{"formula": "WMoN2", "sg": "P63/mmc", "xc": "PET-MAD-S 1.6 (machine-learned potential)", "remark": "without LO-TO splitting", "top optical phonon [cm⁻¹]": 619}
{"formula": "1T-NbTe₂", "sg": "P-3m1", "xc": "PBE+D3(BJ)", "remark": "without LO-TO splitting", "top optical phonon [cm⁻¹]": 259, "measured": "NbTe2 (monoclinic distorted 1T, C2/m): highest zone-centre phonon 254.1 cm⁻¹ (Raman spectroscopy)"}
{"formula": "C", "case": "nanosheet", "xc": "GFN1-xTB (tight binding)", "remark": "without LO-TO splitting", "top optical phonon [cm⁻¹]": 1503}
{"formula": "Au1 Br6 In1 Rb2", "sg": "Fm-3m", "xc": "PET-OMAD-S (machine-learned potential)", "remark": "without LO-TO splitting", "top optical phonon [cm⁻¹]": 169}
{"formula": "Ge1 N4 Sn2", "sg": "Pm", "xc": "PET-OMat-S (machine-learned potential)", "remark": "without LO-TO splitting", "top optical phonon [cm⁻¹]": 800}
{"formula": "Mg3Sb2", "sg": "P-3m1", "xc": "r2SCAN", "remark": "without LO-TO splitting", "top optical phonon [cm⁻¹]": 251}
{"formula": "N2 O1 Ta1 Ti1", "sg": "Fmmm", "xc": "MACE-MPA-0 (machine-learned potential)", "remark": "without LO-TO splitting", "top optical phonon [cm⁻¹]": 979}
{"formula": "Cl6 Cs4 Zn1", "sg": "Im-3m", "case": "at a pressure of 3 GPa", "xc": "PBEsol", "remark": "without LO-TO splitting", "top optical phonon [cm⁻¹]": 203}
{"formula": "Co3 Cu1", "sg": "Pmmm", "xc": "MACE-MPA-0 (machine-learned potential)", "remark": "without LO-TO splitting", "top optical phonon [cm⁻¹]": 242}
{"formula": "Be1 S1", "sg": "F-43m", "case": "using the BeSe cell parameters", "xc": "RPBE", "remark": "without LO-TO splitting", "top optical phonon [cm⁻¹]": 406}
{"formula": "Co1 Ir1 Si4", "sg": "R-3m", "xc": "PET-OMat-S (machine-learned potential)", "remark": "without LO-TO splitting", "top optical phonon [cm⁻¹]": 345}
{"formula": "h-BN", "sg": "P6₃/mmc", "case": "[11-20]–[1-100] shear strain: +1.5%", "xc": "optB88-vdW", "remark": "without LO-TO splitting", "top optical phonon [cm⁻¹]": 1362, "measured": "unstrained BN (hexagonal, AA' stacking, P63/mmc): highest zone-centre phonon 1366 cm⁻¹ (Raman spectroscopy)"}